First-principles data

CdAl2O4 (cadmium aluminate) [Imma]; HSE06; crystal density: 5.195 g/cm³; average nearest-neighbour interatomic distance: 1.881 Å; a: 5.795 Å; lattice parameter b: 6.036 Å; c-axis lattice parameter: 8.421 Å; Al-site bond distance averaged over the first neighbor shell: 1.924 Å
AgGaSe2 (silver gallium selenide) [P-4m2]; r2SCAN; Voigt–Reuss–Hill shear modulus: 18.36 GPa; Young's modulus E in the Hill approximation: 49.87 GPa; C11: 94.21 GPa; C12: 27.55 GPa; C13: 49.77 GPa
rhombohedral S [R-3]; PET-MAD-S 1.6+D3(BJ) (machine-learned potential) (remark: doubtful: it relaxed to a cell whose proportions differ from the given one's by over 8%); V/N: 24 Å³/atom; vs measured: volume = 24.10 Å³/atom (diffraction)
Hf-Ti-Mo-Ir compound Hf2Ti2MoIr3 [I-4m2]; PET-MAD-S 1.6 (machine-learned potential); V/N: 16 Å³/atom
RbNiO6I [P312]; revTPSS (remark: doubtful); electron effective mass: 3.17 m0
Mg2ScSbN4 [Pmn21]; evGW@r²SCAN; calculated direct band gap: 4.132 eV
Pd-Cu-Al compound PdCu2Al3 [P4/mmm], (001) in-plane biaxial strain of -0.8%; LDA; D(E) averaged from about 0.2 eV below to about 0.2 eV above E_F: 0.232 states/eV per atom
Cu-Pd-Cd compound CuPd5Cd2 [I4/mmm], using the AgPd5Cd2 cell parameters; PBEsol; D(E) averaged from about 0.2 eV below to about 0.2 eV above E_F: 0.659 states/eV per atom
In3Al2PSb4 [C2]; PBEsol; absorption edge at α = 10 μm⁻¹: 1.567 eV; reflectivity R(λ = 589 nm): 44.14 %; refractive index at 589 nm: 4.067; imaginary refractive index (589 nm): 1.856; refractive index at 193 nm: 0.746; imaginary refractive index (193 nm): 2.151
In6S2Te7 [C2/m]; PET-MAD-S 1.6 (machine-learned potential); V/N: 30 Å³/atom
C24H14N2O2Se2 [P21/c]; HSE06+D3; mean distance d_avg of the 2 nearest atoms from the Se site: 1.858 Å
CH3SiNO [Pnma], (001) in-plane biaxial strain of -1%; HSE06+D3; calculated direct band gap: 7.211 eV; energy difference ΔE with respect to the unstrained lattice: 0.251 meV/atom; ⟨σ_∥⟩ (tension positive): -0.117 GPa
C10H8I2N2Pt [C2/c], at 2 GPa; rVV10 (remark: doubtful); electron effective mass: 2.64 m0
SrPbF6 (strontium hexafluoroplumbate) [R-3], using the SrSnF6 cell parameters; HSE06; calculated direct band gap: 5.992 eV
Pb3SeTe2 [P-3m1]; LDA (VWN); calculated direct band gap: 0.542 eV
ZrSn5N8 (zirconium tin nitride) [R-3m]; GLLB-SC (remark: doubtful); directional harmonic mean hole mass ⟨1/m_h*⟩⁻¹: 1.098 m0
HfS2 (hafnium disulfide) [P-3m1], using the HfSe2 cell parameters; rev-vdW-DF2; calculated direct band gap: 1.909 eV
Pt-Ni compound Pt5Ni7 [Pmmm]; MEAM (force field); Debye temperature from elastic wave velocities: 322.2 K
NbTa2Ge2Si4 [Fmm2]; HSE06; V/N: 15 Å³/atom
Cu4CdHgI8 (copper cadmium mercury iodide) [Amm2]; SCAN+rVV10 (remark: doubtful: it includes the strain energy of another functional's geometry); ΔE_f: -0.5 eV per atom
Cs2UO2Cl4 (cesium uranyl chloride) [C2/m]; r2SCAN (remark: without LO-TO splitting); top zone-centre optical mode: 910 cm-1; vs measured: highest zone-centre phonon = 922 cm⁻¹ (infrared spectroscopy)
PtTiGeSi [P4mm]; LDA; V/N: 15 Å³/atom
IrCoZn6 [Pmm2]; optPBE-vdW; D(E) averaged from about 0.2 eV below to about 0.2 eV above E_F: 0.480 states/eV per atom
MgTl2CdF6 [P4/mmm]; GAM; calculated direct band gap: 3.840 eV